{"compound": "GeV4C4Sn", "space_group": "Imm2", "method": "MACE-MPA-0 (machine-learned potential)", "average volume per atom [A^3/atom]": 14.0}
{"compound": "CoVBiO6", "space_group": "P42nm", "method": "PBE+U", "average volume per atom [A^3/atom]": 11.6}
{"compound": "TiO2(B)", "space_group": "C2/m", "system": "-2% uniaxial strain along [010]", "method": "Buckingham (force field)", "average volume per atom [A^3/atom]": 11.8, "measured": "unstrained TiO2 (P42/mnm): volume 10.40 Å³/atom (diffraction)"}
{"compound": "Mn₂PtPd", "space_group": "No. 47", "system": "+3.6% uniaxial strain along [100]", "method": "PET-OMat-S (machine-learned potential)", "remark": "doubtful: it relaxed to a cell whose proportions differ from the given one's by over 8%", "average volume per atom [A^3/atom]": 15.2}